Relaxed structures from a DFT study of Ru on Zr's site in PbZrO3 (Pbam)

They can include metastable forms and reference structures, such as a clean host or a free molecule. Learned potentials proposed many of the starting structures, and made any amorphous part.

A periodic cell (O48Pb16RuZr15, charge -4), relaxed in r2SCAN with forces of up to 0.17 eV/Å left:
80
Lattice="-5.9157 0 8.2202 5.9157 0 8.2202 0 11.8259 0" pbc="T T T"
O 0.294 2.534 1.839
O -0.321 9.155 1.838
Ru 0.502 4.66 1.994
O 0.595 6.722 1.984
Zr -1.349 7.311 2.025
O 0 11.786 2.426
Pb 1.432 1.872 3.7
Pb -1.524 4.393 3.85
Pb 1.775 7.231 3.893
Pb -1.152 10.402 4.005
O -1.396 1.804 4.115
O 0.906 4.241 4.06
O -1.553 7.533 4.091
O 1.292 9.96 4.111
O 2.973 5.826 5.715
O 2.946 2.956 5.879
O -3.091 6.006 5.944
O -2.983 0.03 6.039
O -0.141 11.656 5.984
O 3.043 11.713 5.971
Zr -1.531 1.534 6.137
Zr 4.334 1.477 6.128
Zr 1.38 4.435 6.118
Zr 1.546 10.345 6.121
O 0.037 5.962 6.168
Zr -1.416 7.335 6.198
O -2.968 8.863 6.244
Zr -4.328 10.346 6.157
O 0.106 2.809 6.46
O -2.989 2.958 6.514
O 2.826 8.738 6.482
O -0.067 8.87 6.507
Pb -1.157 10.373 7.979
Pb -4.696 1.56 8.093
O -1.202 1.12 8.235
O 4.617 1.157 8.19
Pb 1.168 1.659 8.188
O 1.672 4.592 8.17
O 4.234 6.997 8.192
O -1.833 7.098 8.245
Pb -4.273 7.39 8.194
Pb 1.732 7.411 8.208
Pb 4.671 10.279 8.18
O -4.688 10.59 8.214
O 1.271 10.684 8.208
O -4.533 4.849 8.257
Pb 4.437 4.43 8.38
Pb -2.219 4.474 8.811
O 0.123 2.846 9.973
O 2.824 8.697 10.014
O -0.115 9.018 9.994
O 3.092 3.026 10.132
O -3.176 8.683 10.135
Zr 1.425 4.444 10.232
Zr 1.563 10.318 10.233
Zr -1.455 1.354 10.28
Zr 4.396 1.423 10.267
O 0.078 5.988 10.318
Zr -1.384 7.442 10.255
Zr -4.388 10.337 10.272
O -2.783 2.893 10.434
O -2.914 11.749 10.426
O 2.913 5.923 10.524
O 3.075 11.694 10.467
O 0.141 0.022 10.629
O -2.688 5.836 10.711
O -1.138 1.705 12.336
O 1.337 4.121 12.318
Pb -1.645 4.398 12.344
Pb 1.858 7.331 12.303
O -1.508 7.809 12.317
O 1.321 9.978 12.318
Pb 1.209 1.445 12.374
Pb -1.1 10.3 12.419
O 0.049 0.02 14.076
O -0.042 5.903 14.168
Zr 1.462 4.441 14.342
Zr -1.455 7.339 14.329
O -0.188 9.003 14.559
O 0.066 2.867 14.677

A periodic cell (O48Pb16RuZr15, charge -4, atomic moments summing to 1.9 μB), relaxed in r2SCAN with forces of up to 0.11 eV/Å left:
80
Lattice="-5.9157 0 8.2202 5.9157 0 8.2202 0 11.8259 0" pbc="T T T"
O 0.227 2.653 1.884
O 0.443 6.676 1.904
O -0.379 9.202 1.861
Ru 0.502 4.68 2.031
Zr -1.45 7.405 2.023
O 0.034 -0.001 2.409
Pb 1.372 1.775 3.747
Pb 1.73 7.262 3.833
Pb -1.492 4.474 3.876
Pb -1.159 10.391 3.962
O -1.297 1.783 4.121
O -1.544 7.653 4.075
O 1.287 9.948 4.095
O 1.491 4.086 4.153
O 2.917 5.897 5.807
O -3.101 6.049 5.847
O -0.047 5.861 6.021
O -0.108 11.667 6.005
O 3.033 11.715 6
O -2.987 0.049 6.063
Zr -1.521 1.529 6.136
Zr -1.432 7.344 6.144
Zr 1.543 10.336 6.107
Zr 4.345 1.474 6.171
Zr 1.404 4.439 6.206
Zr -4.334 10.339 6.153
O 2.954 2.9 6.265
O -2.932 8.899 6.311
O 0.115 2.826 6.491
O -2.943 2.964 6.528
O -0.044 8.841 6.479
O 2.842 8.755 6.474
Pb -1.193 10.348 7.94
Pb -4.258 7.286 8.139
Pb 1.697 7.424 8.13
Pb 4.69 10.325 8.129
O -1.192 1.095 8.233
O 4.664 1.12 8.226
Pb -4.652 1.633 8.173
Pb 1.192 1.577 8.152
O 1.766 4.734 8.242
O -4.252 4.86 8.176
O 4.134 6.975 8.213
O -1.769 7.096 8.212
O -4.704 10.611 8.214
O 1.267 10.643 8.213
Pb 4.4 4.502 8.265
Pb -2.066 4.435 8.62
O 0.168 2.815 9.979
O 2.738 8.676 10.024
O -3.219 8.654 10.143
O -0.189 9.069 10.058
O -2.799 2.858 10.238
O 3.131 3.062 10.151
Zr -1.392 7.425 10.231
Zr -4.389 10.34 10.246
Zr 1.528 10.335 10.237
Zr -1.459 1.357 10.267
Zr 4.375 1.437 10.274
Zr 1.425 4.421 10.273
O 0.109 6.018 10.359
O -2.89 11.711 10.429
O 3.068 11.698 10.466
O -2.763 5.875 10.593
O 0.131 0.019 10.676
O 2.955 5.907 10.68
Pb -2.042 4.358 12.177
O -1.237 1.734 12.346
O 1.338 4.104 12.316
Pb 1.754 7.3 12.252
O -1.545 7.745 12.314
O 1.342 9.973 12.328
Pb 1.149 1.478 12.411
Pb -1.1 10.298 12.364
O 0.032 11.814 14.052
Zr 1.468 4.444 14.326
Zr -1.469 7.336 14.324
O -0.046 5.884 14.35
O -0.161 8.966 14.576
O 0.125 2.831 14.699

A periodic cell (O48Pb16RuZr15, charge -3, atomic moments summing to 0.5 μB), relaxed in r2SCAN with forces of up to 0.20 eV/Å left:
80
Lattice="-5.9157 0 8.2202 5.9157 0 8.2202 0 11.8259 0" pbc="T T T"
O 0.122 2.805 1.833
O -0.165 8.998 1.771
Zr -1.426 7.372 2.035
Ru 1.475 4.462 2.059
O 0.026 5.989 2.091
O -0.018 11.807 2.414
Pb 1.209 1.875 3.791
Pb 1.465 6.995 4.032
O -1.301 1.853 4.097
O 1.022 4.415 4.143
Pb -1.588 4.482 4.12
O -1.527 7.658 4.119
O 1.282 9.973 4.1
Pb -1.104 10.412 4.09
O -2.942 5.888 5.795
O 2.925 5.95 5.755
O -0.066 11.732 5.85
O -2.998 0.039 5.964
O 2.98 11.809 6.026
Zr -1.492 1.446 6.143
Zr 1.557 10.34 6.127
Zr 4.373 1.456 6.185
Zr 1.478 4.415 6.183
O 0.019 5.93 6.201
Zr -1.446 7.378 6.208
Zr -4.36 10.337 6.196
O -3.102 8.754 6.337
O -2.748 3.071 6.35
O 2.841 8.784 6.405
O 0.204 2.804 6.453
O -0.13 8.943 6.466
O 3.123 3.029 6.57
O -1.211 1.133 8.212
O 4.746 1.133 8.22
Pb 1.246 1.55 8.221
O -4.134 4.639 8.188
O 1.841 4.83 8.228
O -1.814 7.033 8.227
O 4.104 7.044 8.212
Pb 1.676 7.378 8.196
Pb -1.18 10.283 8.176
Pb 4.739 10.284 8.194
O -4.709 10.704 8.217
O 1.224 10.678 8.218
Pb -4.665 1.686 8.27
Pb -1.801 4.34 8.253
Pb 4.229 4.413 8.341
Pb -4.208 7.213 8.444
O 0.139 2.869 9.945
O 3.068 3.028 10.011
O -3.078 8.801 10.009
O -0.192 9.038 9.972
O -2.84 2.978 10.101
O 2.741 8.687 10.132
O 0.152 6.079 10.243
Zr -1.49 1.429 10.265
Zr 4.367 1.451 10.261
Zr 1.412 4.463 10.296
Zr -1.418 7.404 10.307
Zr -4.356 10.355 10.28
Zr 1.53 10.35 10.271
O -2.948 0 10.445
O 2.976 11.785 10.435
O 0.022 0.001 10.634
O 3.019 5.848 10.645
O -3.015 6.035 10.557
Pb -1.937 4.297 12.153
O -1.276 1.824 12.342
O 1.502 4.083 12.314
Pb 1.833 7.417 12.298
O -1.403 7.755 12.324
O 1.277 9.96 12.332
Pb -1.139 10.316 12.387
Pb 1.182 1.496 12.463
O -0.009 11.8 14.007
Zr -1.452 7.366 14.347
Zr 1.444 4.474 14.357
O 0.014 5.922 14.369
O 0.22 2.776 14.587
O -0.19 9.02 14.637

A periodic cell (O96Pb32RuZr31, charge -2), relaxed in r2SCAN:
160
Lattice="0 11.8259 -8.2202 0 -11.8259 -8.2202 -11.8314 0 -8.2202" pbc="T T T"
O -8.868 -0.029 -22.448
Pb -10.682 1.666 -20.757
O -10.531 -1.845 -20.555
O -10.343 4.138 -20.512
O -5.91 0.007 -18.885
O -8.837 -0.037 -18.615
Zr -10.418 -7.371 -18.51
Zr -10.29 -1.474 -18.487
Zr -7.463 1.464 -18.503
Zr -10.432 4.438 -18.491
O -9.073 -3.107 -18.34
O -6.123 -2.804 -18.258
O -8.704 3.088 -18.269
O -11.685 2.835 -18.191
O -5.722 2.811 -18.248
O -10.121 -7.111 -16.484
Pb -4.705 1.526 -16.451
Pb -7.672 4.394 -16.451
Pb -10.601 -10.145 -16.359
Pb -7.774 -7.449 -16.374
O -7.673 -4.766 -16.448
Pb -7.152 -1.537 -16.438
O -10.657 -1.112 -16.438
O -4.741 -1.128 -16.446
O -7.09 1.137 -16.444
O -1.198 1.168 -16.448
Pb -10.623 1.52 -16.436
O -10.043 4.788 -16.431
O -7.701 7.034 -16.445
Pb -10.093 7.45 -16.449
Pb -10.129 -4.601 -16.194
O -6.09 -2.818 -14.652
O -8.751 -8.83 -14.566
O -3.15 -3.087 -14.636
O -9.006 -3.022 -14.641
O -11.64 2.811 -14.631
O -5.712 2.807 -14.638
O -8.679 3.096 -14.645
O -2.752 3.122 -14.614
O -9.061 8.731 -14.634
O -11.64 -9.079 -14.541
Ru -10.322 -7.388 -14.382
Zr -4.509 -7.38 -14.387
Zr -7.331 -4.427 -14.371
Zr -10.297 -1.474 -14.379
Zr -4.382 -1.461 -14.385
Zr -7.456 1.47 -14.387
Zr -1.539 1.475 -14.397
Zr -4.49 4.441 -14.385
Zr -10.413 4.451 -14.382
Zr -7.346 7.37 -14.388
Zr -10.301 10.359 -14.388
O -11.813 -5.877 -14.252
O -5.931 -5.922 -14.237
O -8.897 0.028 -14.225
O -2.996 0.031 -14.234
O -5.909 5.912 -14.246
O -8.948 -5.787 -14.145
O -2.982 -5.908 -14.002
O -5.936 -0.012 -14.005
O -0.043 -0.042 -14.032
O -8.868 5.902 -14.007
O -2.956 5.909 -14.01
Pb -7.9 -7.447 -12.467
Pb -10.129 -4.58 -12.385
Pb -1.704 4.468 -12.411
Pb -4.765 -10.36 -12.328
O -7.24 -9.979 -12.327
O -4.293 -7.755 -12.332
Pb -1.816 -7.381 -12.329
Pb -4.121 -4.453 -12.326
O -7.536 -4.086 -12.335
O -1.642 -4.075 -12.338
O -10.527 -1.859 -12.33
O -4.598 -1.838 -12.333
Pb -7.086 -1.461 -12.321
Pb -1.138 -1.42 -12.293
Pb -10.678 1.471 -12.326
Pb -4.756 1.47 -12.329
O -7.239 1.84 -12.339
O -1.35 1.836 -12.322
O -10.196 4.053 -12.346
O -4.295 4.067 -12.339
Pb -7.713 4.46 -12.323
Pb -10.022 7.426 -12.283
Pb -4.11 7.368 -12.333
O -7.533 7.743 -12.342
O -4.595 9.976 -12.332
Pb -7.081 10.333 -12.309
O -8.903 -5.898 -10.657
O -2.973 -5.906 -10.678
O -5.925 -0.007 -10.664
O -8.863 5.895 -10.671
O -2.954 5.904 -10.666
O -0.032 -0.028 -10.623
O -0.015 -5.911 -10.464
O -8.867 -0.008 -10.48
O -5.91 -5.907 -10.4
O -2.984 0.011 -10.418
O -5.911 5.917 -10.449
O -0.013 5.93 -10.392
Zr -1.537 -10.349 -10.276
Zr -4.498 -7.379 -10.273
Zr -7.359 -4.465 -10.301
Zr -1.424 -4.441 -10.285
Zr -10.293 -1.465 -10.279
Zr -4.388 -1.47 -10.279
Zr -7.457 1.469 -10.285
Zr -1.519 1.46 -10.277
Zr -4.489 4.449 -10.295
Zr -7.362 7.381 -10.256
Zr -1.437 7.384 -10.266
Zr -4.384 10.362 -10.278
O -11.646 2.814 -10.062
O -8.677 3.094 -10.055
O -2.759 -8.715 -10.045
O -9.048 -3.067 -9.991
O -3.16 -3.1 -10.035
O -6.121 -2.82 -10.037
O -0.205 -2.82 -10.036
O -5.716 2.803 -10.049
O -2.791 3.07 -9.993
O -3.169 8.723 -10.035
O -0.201 9.012 -10.016
Pb -1.686 -7.429 -8.183
O -4.119 -7.053 -8.221
O -1.782 -4.8 -8.235
Pb -4.167 -4.393 -8.213
Pb -7.138 -1.56 -8.234
Pb -1.202 -1.531 -8.227
O -10.647 -1.132 -8.226
O -4.744 -1.138 -8.223
O -7.106 1.139 -8.232
O -1.186 1.119 -8.205
Pb -4.694 1.541 -8.245
Pb -1.755 4.367 -8.233
O -4.153 4.782 -8.223
O -1.809 7.043 -8.216
Pb -4.186 7.436 -8.211
Pb -1.189 10.316 -8.211
O -0.174 8.973 -6.454
O -3.147 -3.096 -6.416
O -6.106 -2.828 -6.427
O -0.162 -2.828 -6.435
O -5.738 2.815 -6.412
O -2.779 3.092 -6.417
Zr -1.388 -4.477 -6.159
Zr -4.38 -1.478 -6.166
Zr -7.44 1.437 -6.174
Zr -1.544 1.462 -6.161
Zr -1.427 7.38 -6.164
O -2.977 0.006 -6.009
O -0.022 5.896 -6.02
O -5.922 -0.015 -5.771
O -0.017 -0.004 -5.772
O -1.615 -4.086 -4.103
Pb -1.152 -1.46 -4.101
O -1.339 1.845 -4.114
O -0.022 -0.014 -2.456
O -2.967 0.006 -2.213

A periodic cell (O96Pb32RuZr31, atomic moments summing to 1.9 μB), relaxed in r2SCAN:
160
Lattice="0 11.8259 -8.2202 0 -11.8259 -8.2202 -11.8314 0 -8.2202" pbc="T T T"
O -8.858 -0.009 -22.436
O -11.805 0.06 -22.232
O -10.518 -1.844 -20.552
Pb -10.675 1.529 -20.558
O -10.298 4.154 -20.58
O -11.825 0.009 -18.884
O -5.92 0.002 -18.879
O -8.863 -0.01 -18.639
Zr -10.42 -7.376 -18.483
Zr -10.295 -1.469 -18.49
Zr -7.45 1.461 -18.495
Zr -10.424 4.447 -18.513
O -9.079 -3.104 -18.255
O -11.64 2.809 -18.255
O -8.681 3.107 -18.31
O -6.122 -2.812 -18.24
O -5.721 2.813 -18.242
Pb -10.604 -10.23 -16.412
Pb -7.717 -7.425 -16.405
O -10.119 -7.092 -16.407
O -7.708 -4.796 -16.434
Pb -10.109 -4.447 -16.404
Pb -7.143 -1.521 -16.445
O -10.659 -1.13 -16.436
O -4.755 -1.138 -16.432
O -7.102 1.143 -16.439
Pb -10.627 1.525 -16.433
Pb -4.705 1.539 -16.446
Pb -7.678 4.393 -16.446
O -10.068 4.754 -16.445
O -7.7 7.038 -16.441
Pb -10.091 7.44 -16.442
O -11.578 -8.869 -14.617
O -8.759 -8.732 -14.552
O -9.073 -3.116 -14.634
O -3.159 -3.083 -14.633
O -6.113 -2.839 -14.628
O -0.205 -2.796 -14.63
O -11.645 2.81 -14.619
O -5.715 2.807 -14.625
O -8.685 3.096 -14.616
O -2.737 3.113 -14.606
O -9.066 8.741 -14.632
Zr -7.46 -10.355 -14.377
Ru -10.338 -7.396 -14.382
Zr -4.512 -7.371 -14.38
Zr -7.345 -4.431 -14.386
Zr -10.295 -1.48 -14.377
Zr -4.386 -1.462 -14.379
Zr -7.459 1.466 -14.379
Zr -1.552 1.457 -14.37
Zr -10.419 4.447 -14.378
Zr -4.488 4.441 -14.379
Zr -7.345 7.373 -14.382
Zr -10.295 10.371 -14.386
O -11.794 -5.959 -14.242
O -5.956 -5.927 -14.238
O -8.872 -0.012 -14.224
O -2.964 0.021 -14.235
O -5.91 5.915 -14.239
O -8.975 -5.975 -14.088
O -2.979 -5.9 -14.001
O -5.93 -0.012 -13.995
O -8.88 5.909 -14.01
O -2.949 5.912 -14.012
Pb -10.088 -4.523 -12.354
Pb -1.73 4.451 -12.369
Pb -4.759 -10.357 -12.33
O -7.226 -9.974 -12.325
O -4.298 -7.751 -12.329
Pb -7.775 -7.429 -12.337
Pb -1.819 -7.384 -12.324
Pb -4.125 -4.447 -12.321
O -7.597 -4.136 -12.349
O -1.643 -4.061 -12.332
O -10.523 -1.865 -12.327
O -4.591 -1.833 -12.331
Pb -7.075 -1.456 -12.304
Pb -1.14 -1.468 -12.309
Pb -10.687 1.468 -12.32
Pb -4.774 1.489 -12.31
O -7.244 1.845 -12.329
O -1.311 1.866 -12.333
O -10.22 4.084 -12.32
O -4.294 4.078 -12.33
Pb -7.731 4.444 -12.316
Pb -10.033 7.387 -12.321
Pb -4.091 7.38 -12.349
O -7.559 7.736 -12.325
O -4.596 10 -12.328
Pb -7.077 10.36 -12.34
O -2.974 -5.901 -10.668
O -2.961 5.915 -10.651
O -8.901 -5.91 -10.64
O -5.928 -0.003 -10.648
O -8.887 5.904 -10.621
O -5.929 -5.921 -10.416
O -0.017 -5.912 -10.438
O -8.876 -0.002 -10.447
O -2.959 -0.003 -10.435
O -5.925 5.911 -10.42
O -0.008 5.925 -10.396
Zr -1.538 -10.354 -10.27
Zr -4.495 -7.376 -10.267
Zr -7.355 -4.457 -10.288
Zr -1.433 -4.443 -10.281
Zr -10.296 -1.469 -10.276
Zr -4.382 -1.468 -10.275
Zr -7.462 1.472 -10.274
Zr -1.537 1.465 -10.274
Zr -4.491 4.453 -10.286
Zr -7.346 7.379 -10.268
Zr -1.436 7.378 -10.264
Zr -4.387 10.361 -10.272
O -6.128 -2.817 -10.061
O -2.757 -8.718 -10.043
O -9.067 -3.091 -10.007
O -3.161 -3.098 -10.024
O -0.211 -2.804 -10.039
O -11.629 2.801 -10.043
O -5.72 2.808 -10.042
O -8.69 3.097 -10.039
O -2.775 3.085 -10.014
O -3.158 8.734 -10.034
O -0.199 9.009 -10.01
O -1.157 -10.621 -8.195
Pb -1.69 -7.443 -8.193
O -4.125 -7.06 -8.216
O -1.774 -4.784 -8.223
Pb -4.157 -4.393 -8.196
Pb -7.133 -1.538 -8.224
Pb -1.217 -1.547 -8.199
O -10.651 -1.124 -8.219
O -4.745 -1.15 -8.22
O -1.177 1.139 -8.218
O -7.123 1.159 -8.216
Pb -4.716 1.546 -8.217
Pb -1.761 4.38 -8.216
O -4.143 4.777 -8.216
O -1.797 7.052 -8.209
Pb -4.179 7.44 -8.22
Pb -1.203 10.304 -8.23
O -3.134 -3.1 -6.392
O -6.113 -2.818 -6.402
O -0.177 -2.843 -6.422
O -5.755 2.832 -6.414
O -2.784 3.088 -6.406
Zr -1.366 -4.509 -6.159
Zr -4.375 -1.477 -6.163
Zr -1.543 1.464 -6.158
Zr -1.43 7.389 -6.16
O -2.968 0 -6.016
O -0.008 5.92 -6.013
O -5.932 0.01 -5.789
O -0.01 -0.018 -5.782
O -1.602 -4.096 -4.106
Pb -1.155 -1.485 -4.111
O -1.334 1.833 -4.105
O -0.016 -0.012 -2.436
O -2.968 0.008 -2.172

A periodic cell (O96Pb32RuZr31, charge +2, atomic moments summing to 1.9 μB), relaxed in r2SCAN:
160
Lattice="0 11.8259 -8.2202 0 -11.8259 -8.2202 -11.8314 0 -8.2202" pbc="T T T"
O -8.85 0.016 -22.423
O -11.774 0.1 -22.229
O -10.298 4.15 -20.655
O -10.502 -1.828 -20.55
Pb -10.656 1.48 -20.504
O -11.806 0.028 -18.888
O -5.922 0.016 -18.881
O -8.873 0.027 -18.66
O -11.809 5.941 -18.645
Zr -10.403 -7.367 -18.489
Zr -10.283 -1.457 -18.489
Zr -7.436 1.473 -18.498
Zr -10.416 4.464 -18.495
O -8.644 3.162 -18.383
O -11.614 2.819 -18.284
O -9.061 -3.088 -18.235
O -6.107 -2.802 -18.241
O -5.699 2.821 -18.248
Pb -7.129 -1.497 -16.453
O -10.063 4.741 -16.459
Pb -10.589 -10.265 -16.442
Pb -7.654 -7.396 -16.428
O -7.699 -4.798 -16.427
Pb -10.089 -4.393 -16.437
O -10.641 -1.119 -16.435
O -4.747 -1.12 -16.432
O -7.105 1.178 -16.44
Pb -10.624 1.535 -16.427
Pb -4.698 1.55 -16.44
Pb -7.649 4.404 -16.429
O -7.691 7.036 -16.446
Pb -10.085 7.45 -16.427
O -10.099 -7.062 -16.338
O -11.527 -8.77 -14.662
O -9.069 -3.122 -14.639
O -3.143 -3.071 -14.629
O -6.101 -2.826 -14.632
O -0.19 -2.775 -14.63
O -11.629 2.814 -14.604
O -5.7 2.823 -14.614
O -8.672 3.119 -14.6
O -2.704 3.122 -14.599
O -9.046 8.757 -14.638
O -8.808 -8.663 -14.549
Zr -7.445 -10.345 -14.366
Ru -10.328 -7.353 -14.372
Zr -4.503 -7.356 -14.374
Zr -7.316 -4.401 -14.388
Zr -10.282 -1.464 -14.379
Zr -4.384 -1.461 -14.377
Zr -1.562 1.43 -14.358
Zr -7.448 1.482 -14.371
Zr -10.408 4.456 -14.374
Zr -4.469 4.453 -14.376
Zr -7.325 7.383 -14.382
Zr -10.28 10.383 -14.378
O -11.701 -6.03 -14.263
O -5.956 -5.918 -14.236
O -8.863 0.001 -14.22
O -2.957 0.021 -14.227
O -11.824 5.932 -14.236
O -5.894 5.921 -14.237
O -8.981 -6 -14.058
O -2.962 -5.888 -14.002
O -5.923 0.004 -13.991
O -8.871 5.922 -14.018
O -2.908 5.914 -14.014
Pb -4.737 -10.345 -12.321
O -7.209 -9.935 -12.333
O -4.286 -7.743 -12.326
Pb -1.801 -7.373 -12.326
Pb -10.037 -4.426 -12.288
Pb -4.106 -4.431 -12.324
O -7.602 -4.117 -12.349
O -1.623 -4.05 -12.326
O -10.501 -1.871 -12.325
O -4.586 -1.818 -12.325
Pb -1.134 -1.49 -12.299
Pb -7.064 -1.428 -12.3
Pb -10.673 1.491 -12.328
Pb -4.766 1.496 -12.308
O -7.241 1.864 -12.316
O -1.302 1.877 -12.335
O -10.216 4.107 -12.307
O -4.265 4.092 -12.323
Pb -1.763 4.425 -12.313
Pb -7.703 4.462 -12.331
Pb -10.021 7.394 -12.326
Pb -4.082 7.379 -12.325
O -7.551 7.735 -12.324
O -4.59 10.01 -12.33
Pb -7.067 10.364 -12.341
Pb -7.699 -7.408 -12.246
O -8.897 -5.899 -10.679
O -2.967 -5.879 -10.658
O -5.926 0.01 -10.63
O -8.879 5.913 -10.595
O -2.952 5.934 -10.638
O -5.953 -5.949 -10.438
O -0.004 -5.914 -10.402
O -8.886 0.03 -10.422
O -2.941 0.005 -10.431
O -5.922 5.913 -10.407
Zr -1.524 -10.35 -10.269
Zr -4.474 -7.369 -10.266
Zr -7.333 -4.44 -10.276
Zr -1.415 -4.437 -10.273
Zr -10.291 -1.453 -10.27
Zr -4.367 -1.456 -10.27
Zr -7.453 1.491 -10.261
Zr -1.531 1.476 -10.273
Zr -4.481 4.463 -10.272
Zr -7.33 7.393 -10.268
Zr -1.415 7.387 -10.267
Zr -4.377 10.373 -10.271
O -2.73 -8.699 -10.032
O -9.078 -3.108 -10.043
O -3.139 -3.083 -10.011
O -6.107 -2.82 -10.05
O -0.196 -2.787 -10.042
O -11.593 2.795 -10.025
O -5.722 2.835 -10.019
O -8.686 3.121 -9.984
O -2.753 3.108 -10.029
O -3.138 8.751 -10.047
O -0.181 9.019 -9.998
O -1.129 -10.6 -8.184
Pb -1.698 -7.452 -8.202
O -4.109 -7.05 -8.213
O -1.747 -4.779 -8.21
Pb -4.147 -4.389 -8.21
Pb -7.113 -1.513 -8.209
Pb -1.203 -1.526 -8.204
O -10.635 -1.083 -8.216
O -4.731 -1.143 -8.213
O -7.128 1.179 -8.2
O -1.161 1.158 -8.218
Pb -4.713 1.557 -8.203
Pb -1.75 4.394 -8.202
O -4.128 4.787 -8.21
O -1.771 7.071 -8.213
Pb -4.158 7.449 -8.224
Pb -1.2 10.296 -8.23
O -3.091 -3.095 -6.386
O -0.152 -2.858 -6.426
O -6.092 -2.812 -6.4
O -5.769 2.867 -6.427
O -2.778 3.096 -6.399
Zr -1.404 -4.448 -6.163
Zr -4.364 -1.465 -6.158
Zr -1.536 1.474 -6.154
Zr -1.415 7.4 -6.161
O -2.957 0.007 -6.008
O -5.928 0.033 -5.801
O -0.002 -0.02 -5.778
O -1.571 -4.096 -4.117
Pb -1.151 -1.462 -4.106
O -1.321 1.844 -4.099
O -0.004 -0.006 -2.433
O -2.961 0.028 -2.172

A periodic cell (O96Pb32RuZr31, charge +4), relaxed in r2SCAN:
160
Lattice="0 11.8259 -8.2202 0 -11.8259 -8.2202 -11.8314 0 -8.2202" pbc="T T T"
O -8.868 0.013 -22.404
O -11.767 0.127 -22.23
O -10.359 4.114 -20.77
O -10.51 -1.851 -20.556
Pb -10.69 1.435 -20.491
O -11.802 0.033 -18.92
O -5.947 -0.002 -18.883
O -8.898 0.027 -18.693
O -11.803 5.929 -18.685
Zr -10.298 -1.47 -18.495
Zr -7.448 1.464 -18.515
Zr -10.411 4.458 -18.457
O -8.629 3.188 -18.437
O -11.61 2.81 -18.329
O -5.695 2.795 -18.266
O -9.077 -3.101 -18.187
O -6.124 -2.826 -18.248
Pb -7.58 -7.425 -16.452
Pb -7.145 -1.495 -16.475
O -10.661 -1.106 -16.451
O -7.133 1.188 -16.451
O -10.076 4.722 -16.467
O -7.705 7.004 -16.461
Pb -10.602 -10.336 -16.449
O -7.734 -4.869 -16.422
Pb -10.085 -4.399 -16.437
O -4.763 -1.126 -16.441
Pb -10.635 1.511 -16.439
Pb -4.72 1.522 -16.445
Pb -7.625 4.388 -16.405
Pb -10.111 7.452 -16.42
O -10.094 -7.015 -16.256
O -11.52 -8.713 -14.733
O -9.093 -3.146 -14.68
O -6.113 -2.84 -14.65
O -9.06 8.749 -14.653
O -8.844 -8.65 -14.578
O -3.151 -3.081 -14.631
O -0.201 -2.782 -14.638
O -11.639 2.797 -14.609
O -5.717 2.812 -14.611
O -8.673 3.127 -14.583
O -2.702 3.122 -14.594
Zr -7.442 -10.371 -14.363
Ru -10.317 -7.361 -14.384
Zr -4.507 -7.371 -14.382
Zr -7.32 -4.409 -14.391
Zr -10.305 -1.473 -14.397
Zr -4.406 -1.484 -14.385
Zr -1.598 1.397 -14.368
Zr -7.468 1.468 -14.374
Zr -10.423 4.436 -14.38
Zr -4.481 4.441 -14.383
Zr -7.342 7.376 -14.393
Zr -10.295 10.374 -14.375
O -11.686 -6.06 -14.273
O -5.976 -5.938 -14.229
O -8.885 -0.009 -14.227
O -2.987 0.009 -14.226
O -11.829 5.919 -14.242
O -5.931 5.889 -14.242
O -9.016 -6.019 -14.043
O -2.974 -5.898 -14.008
O -5.946 -0.005 -13.994
O -8.894 5.914 -14.024
O -2.926 5.906 -14.016
O -7.631 -4.121 -12.366
O -1.307 1.895 -12.354
Pb -7.683 4.457 -12.374
Pb -10.043 7.366 -12.353
Pb -4.731 -10.363 -12.293
O -7.192 -9.918 -12.342
O -4.312 -7.768 -12.335
Pb -1.805 -7.387 -12.324
Pb -10.061 -4.406 -12.293
Pb -4.118 -4.447 -12.344
O -1.625 -4.066 -12.33
O -10.508 -1.897 -12.335
O -4.606 -1.822 -12.33
Pb -1.161 -1.554 -12.288
Pb -7.083 -1.424 -12.298
Pb -10.684 1.456 -12.336
Pb -4.79 1.471 -12.329
O -7.265 1.863 -12.311
O -10.245 4.089 -12.309
O -4.274 4.08 -12.328
Pb -1.786 4.404 -12.35
Pb -4.097 7.366 -12.316
O -7.577 7.715 -12.323
O -4.598 10.006 -12.339
Pb -7.078 10.335 -12.348
Pb -7.583 -7.38 -12.169
O -8.935 -5.916 -10.748
O -3.01 -5.872 -10.672
O -5.949 0.002 -10.621
O -8.909 5.901 -10.593
O -2.962 5.924 -10.648
O -6.039 -6.033 -10.504
O -0.038 -5.963 -10.373
O -8.929 0.041 -10.421
O -2.94 -0.016 -10.442
O -5.947 5.887 -10.391
Zr -1.532 -10.361 -10.272
Zr -4.475 -7.387 -10.271
Zr -1.43 -4.462 -10.271
Zr -7.361 -4.444 -10.285
Zr -10.313 -1.467 -10.28
Zr -4.375 -1.469 -10.278
Zr -7.476 1.482 -10.257
Zr -1.549 1.47 -10.287
Zr -10.405 4.435 -10.312
Zr -4.487 4.445 -10.278
Zr -7.349 7.369 -10.274
Zr -1.416 7.366 -10.28
Zr -4.389 10.357 -10.278
O -9.096 -3.129 -10.059
O -6.109 -2.863 -10.061
O -0.218 -2.792 -10.065
O -3.139 8.744 -10.06
O -2.717 -8.686 -10.048
O -3.135 -3.084 -10.005
O -11.577 2.758 -10.016
O -5.767 2.852 -9.983
O -2.774 3.09 -10.033
O -0.179 8.997 -9.98
O -8.708 3.122 -9.918
O -1.143 -10.607 -8.185
Pb -1.707 -7.462 -8.198
O -4.125 -7.065 -8.221
O -1.767 -4.821 -8.216
Pb -4.162 -4.39 -8.227
Pb -7.121 -1.518 -8.218
Pb -1.234 -1.525 -8.218
O -4.747 -1.167 -8.219
O -10.648 -1.062 -8.222
O -7.157 1.15 -8.199
O -1.162 1.155 -8.236
Pb -4.728 1.546 -8.209
Pb -1.767 4.378 -8.205
O -4.135 4.79 -8.219
O -1.774 7.058 -8.223
Pb -4.163 7.433 -8.241
Pb -1.23 10.26 -8.242
O -0.16 -2.871 -6.458
O -5.812 2.887 -6.486
O -3.096 -3.101 -6.408
O -6.106 -2.825 -6.396
O -2.801 3.077 -6.416
Zr -1.444 -4.427 -6.174
Zr -4.378 -1.469 -6.165
Zr -1.548 1.467 -6.162
Zr -1.428 7.38 -6.171
O -2.959 -0.012 -6.022
O -5.936 0.032 -5.815
O -0.02 -0.041 -5.784
O -1.579 -4.101 -4.127
Pb -1.188 -1.453 -4.116
O -1.335 1.834 -4.106
O -0.033 -0.035 -2.448
O -2.988 0.033 -2.18
